1T-Gd₂CCl₂ in P-3m1, no. 164 by r2SCAN+rVV10 => calculated band-gap energy 1.00 eV [lab value: band gap 0.39 eV (layered trigonal MXene-type, powder, UV-vis-NIR diffuse reflectance)]
Bi1 Ca1 Li1 in Pnma, no. 62 by HSE06 => calculated band-gap energy 1.10 eV